Simulation summary

Formula	Space group	Case	Theory	Remark	Result	experiment
GaPtFeMn	#216	-	DFT-PBEsol	-	calculated band gap 0.0 eV	-
InYN₂(110) slab	#123	7.2 Å thin film	DFT-PBE	-	surface energy 0.8 J/m2	-
Al₆TaTi	#123	niobium replacing tantalum (Nb_Ta), site fraction 1/4	DFT-r2SCAN	-	lattice constant a 3.823 Å; lattice constant c 8.562 Å; mean distance from the doped site to its 12 nearest neighbours 2.820 Å; change in volume per atom 0.071 %	-
TaHfC₂	#166	tungsten replacing tantalum (W_Ta), 25% W doping	DFT-PBEsol	-	density of states within about 0.4 eV of the Fermi level 0.282 states/eV per atom	-
beta-Ge₃N₄	-	neutral nitrogen monovacancy (V_N) (site 2 of 2), germanium-rich, 28 atoms/cell	DFT-PBE	-	formation energy 2.5 eV	-
TaScBa₂O₆	#38	phosphorus replacing oxygen (P_O) (next to 2 Ta), site fraction 1/18	DFT-PBE	-	lattice constant a 8.403 Å; lattice constant b 6.019 Å; lattice constant c 6.003 Å; mean distance from the doped site to its 2 nearest neighbours 2.460 Å; change in volume per atom 4.472 %	-
SnSi₂Ge₃(010) slab	#44	d_slab = 6.0 Å, hydrogen termination	DFT (LDA)	-	ionization potential 4.4 eV	-
α-Si₃N₄	-	antimony replacing silicon (Sb_Si) (site 2 of 2), site fraction 1/12	DFT-PBE	-	lattice constant a 7.999 Å; lattice constant c 5.687 Å; mean distance from the doped site to its 4 nearest neighbours 2.045 Å; change in volume per atom 5.000 %	-
NbWS2Se2	P3m1	neutral W vacancy, 24-atom cell, from the pure elements	PBE+D3(BJ)	-	formation energy 5.2 eV	-
L12 InPt₃	-	-	LAK	-	density of states within about 0.4 eV of the Fermi level 0.618 states/eV per atom	-
ordered Sn₀.₅Ge₀.₅O₂	#65	neutral oxygen monovacancy (V_O) (next to 1 Ge and 2 Sn), 24-atom supercell	DFT-PBEsol	-	mean outward shift of the defect site's first shell of neighbours -0.099 Å; largest shift of a host atom 0.199 Å	-
ordered Al₀.₅Ga₀.₅As(010) slab	#8	6.0 Å thin film	DFT (LDA)	-	surface energy 0.8 J/m2	-
rock-salt HfC	Fm-3m	(001) surface, 7.0 Å film	DFT-PBEsol	-	density of states within about 0.2 eV of the Fermi level 0.171 states/eV per atom	-
wurtzite SiGe	P63mc	(10-10) surface, 13.5 Å film, hydrogen-capped	HSE06@PBE	-	calculated band gap 1.3 eV	Si0.5Ge0.5 (alloy, amorphous): optical gap 1.43 eV (film, hydrogenated a-Si,Ge:H, about 50 at.% Ge, magnetron sputtered, Tauc plot)
GaLaBaO₄	#107	-	DFT-PBE	-	volume 15 Å³/atom	GaLaBaO4 (P212121): volume 15.42 Å³/atom (diffraction)
B2 WTa(110) slab	-	11.5 Å thin film	DFT (LDA)	doubtful: it includes the strain energy of another functional's geometry	surface energy 3.3 J/m2	-
Na₆SbBi(112̄0) slab	#187	13.4 Å thin film	vdW-DF-cx	-	electron affinity 3.5 eV	-
α-Li₂O(111) slab	-	21.4 Å thin film	HSE06@PBE	-	calculated band gap 4.3 eV	bulk Li2O (Fm-3m): band gap 8.0 eV (single crystal)
wurtzite InN	#186	lead replacing indium (Pb_In), site fraction 1/18	DFT-PBE	doubtful: it includes the strain energy of another functional's geometry	substitution energy 1.6 eV	-
In₂SrAs₂	#194	lead replacing arsenic (Pb_As), site fraction 1/12	MACE-MPA-0 (machine-learned potential)	-	substitution energy 1.5 eV	-
NbTiO₄(100) slab	#65	13.2 Å thin film	DFT-PBEsol	-	density of states within about 0.2 eV of the Fermi level 0.495 states/eV per atom	-
HfTiSi4	P-1	neutral O interstitial, 36-atom cell, from the pure elements	DFT-PBEsol	-	formation energy -1.0 eV	-
PdPtFe₂(110) slab	#47	8.8 Å thin film	DFT-PBE	-	magnetic moment 1.7 μB/atom	-
MgSnGeO5	Amm2	-	SevenNet-0 (machine-learned potential)	-	bulk modulus 144 GPa	-
AlInPAs	#156	neutral antisite indium on the phosphorus sublattice (In_P) (next to 4 In), 36-atom supercell	DFT-PBEsol	doubtful: the moment doesn't fit the electron count, so bands are partly filled on this k-mesh	net spin moment of the cell 0.667 μB; largest spin moment on one atom 0.091 μB	-
ordered Sn₀.₂₅Si₀.₂₅Ge₀.₅(100) slab	#31	d_slab = 4.1 Å, hydrogen termination	DFT-PBEsol	-	electron affinity 3.1 eV	-
ZnTiTe₄(100) slab	#10	5.9 Å thin film	DFT-PBEsol	-	surface energy 0.2 J/m2	-
Al₂CS(112̄0) slab	#160	13.8 Å thin film	HSE06@PBE	-	ionization potential 5.3 eV	-
Ga₂In₃P₄As	#160	-	SevenNet-l3i5 (machine-learned potential)	without LO-TO splitting	highest zone-center phonon 345 cm-1	-
Al4SeS3	P3m1	neutral Se vacancy, 32-atom cell	PBE+D3(BJ)	-	mean outward shift of the defect site's first shell of neighbours -0.259 Å; largest shift of a host atom 0.276 Å	-
Ag₆Au(112̄0) slab	#148	3.8 Å thin film	DFT-PBEsol	-	work function 4.5 eV	-
ordered TiSi₀.₅Ge₀.₅(100) slab	#12	11.1 Å thin film	DFT-PBEsol	-	work function 3.8 eV	-